Formula, Space group, Case, Functional, Remark, Result, expt.
SrLaCuGa, "F-43m, cubic", -, DFT (r2SCAN), -, "density of states within about 0.2 eV of the Fermi level 0.676 states/eV per atom; mean Fermi velocity 4.503 10⁵ m/s; Drude plasma energy (mean over directions) 4.307 eV; resistivity times mean free path, ρλ (mean over directions) 15.00 10⁻¹⁶ Ω m²", -
Mg4ZnS3Se2, "Cm, monoclinic", -, MACE-MPA-0 (machine-learned potential), -, formation energy -1.22 eV per atom, -
Mg3AlGaSe6, "R3m, rhombohedral", -, DFT (PBEsol), doubtful: the gap is so narrow that the bands may be inverted, hole mass (harmonic mean over directions) 0.329 m_e, -
scheelite lanthanum niobate, -, -, DFT (PBEsol), -, lowest optical phonon at the zone centre (negative if imaginary) 78.79 cm⁻¹, -
Cu2HgGeTe2SSe, Cm, -, DFT (PBEsol), without LO-TO splitting, highest zone-center phonon 309 cm⁻¹, -
Tl4SSe, "C2/m, monoclinic", -, DFT-LDA, -, density of states within about 0.2 eV of the Fermi level 0.062 states/eV per atom, -
ω-niobium metal, -, -, EAM (force field), -, lowest optical phonon at the zone centre (negative if imaginary) -189.0 cm⁻¹, -
MnSc2S2Se2, "P1, triclinic", -, vdW-DF-cx+U, -, largest spin moment on one atom 4.540 μB, -
Ga3Al3As4Sb2, "Cm, monoclinic", -, DFT (r2SCAN), -, density 4.634 g/cm³; mean distance to the nearest neighbour 2.490 Å; lattice constant a 15.33 Å; lattice constant b 4.118 Å; lattice constant c 9.841 Å; β of the conventional cell 106.0 °, -
RbCdIrI2Br2Cl2, "P1, triclinic", -, PET-MAD-S 1.6 (machine-learned potential), -, shear modulus (Hill average) 6.02 GPa; Young's modulus (Hill average) 15.94 GPa; highest zone-centre vibration of the computed cell 307.4 cm⁻¹; energy of mixing from RbCdIrBr4Cl2 and RbCdIrI4Cl2 in the C2 structure -3.550 meV/atom; Poisson's ratio (Hill average) 0.324; longitudinal speed of sound in a polycrystal 2.226 km/s, -
Cu3VS2Te2, "Cmm2, orthorhombic", -, hybrid DFT (HSE06), -, calculated band gap 1.29 eV, -
Nb6VAl, "Pm-3, cubic", -, PBEsol+DMFT, -, largest lasting moment of a d shell in the paramagnet 0.505 μB; largest instantaneous moment of a d shell 1.971 μB; mass enhancement of the quasiparticles 1.214, -
HfCuSn, "P-6m2, hexagonal", -, DFT (PBEsol), -, bulk modulus 125 GPa, -
NaPbIrH6, "F-43m, cubic", -, DFT-LDA, doubtful, hole mass (harmonic mean over directions) 2.094 m_e, -
Fe3Ge, Pm-3m, +1.6% biaxial strain in the (001) plane, BLYP, -, "density of states within about 0.2 eV of the Fermi level 0.868 states/eV per atom; mean Fermi velocity 2.472 10⁵ m/s; spin polarisation near the Fermi level -38.66 %; largest spin moment on one atom 2.288 μB; energy relative to the unstrained cell 2.465 meV/atom; mean in-plane stress, positive in tension 1.741 GPa", "unstrained Fe3Ge (Pm-3m): ordered moment 2.2 μB (for Fe, by magnetisation measurements)"
NbAgCo3Ni, "R3m, rhombohedral", under biaxial strain of +1.5% in the (0001) plane, hybrid DFT (HSE06), "doubtful: the cells may be in different spin or electronic states, so their differences needn't come from the stated change", lowest optical phonon at the zone centre (negative if imaginary) 97.28 cm⁻¹, -
Ag2InGaSe2Te2, "C2, monoclinic", -, DFT (r2SCAN), without LO-TO splitting, highest zone-center phonon 223 cm⁻¹, -
silver tantalate (AgTaO3), "C2/m, monoclinic", under biaxial strain of +1.6% in the (010) plane, DFT (PBEsol), -, static dielectric constant 14.1, "unstrained AgTaO3 (R3c): static permittivity 150 (powder, dielectric measurement at 1 MHz)"
KBa2PO, "P4/mmm, tetragonal", -, BLYP+D3, -, hole mass (harmonic mean over directions) 0.199 m_e, -
Rb4HgP2, R-3m, -, DFT (r2SCAN), -, density 3.567 g/cm³; mean distance to the nearest neighbour 3.001 Å; lattice constant a 5.923 Å; lattice constant c 27.78 Å; mean distance from the Hg site to its 2 nearest neighbours 2.395 Å, -
Al2Zr2O7, Fd-3m, -, hybrid DFT (HSE06), -, volume 11.0 Å³ per atom, -
MnCo2Al3, Cmmm, -, DFT (PBEsol), not the ground state, density of states within about 0.4 eV of the Fermi level 0.824 states/eV per atom; largest spin moment on one atom 0.747 μB, -
Ge5Si3, "P-4m2, tetragonal", -, DFT (PBEsol), -, volume 21.7 Å³ per atom, -
In2GaP2Sb, "Cm, monoclinic", -, DFT (PBEsol), -, lowest optical phonon at the zone centre (negative if imaginary) 45.97 cm⁻¹; mean lattice thermal conductivity at 300 K 13.13 W/(m K); mean lattice thermal conductivity at 300 K with a single isotope of each element 13.26 W/(m K), -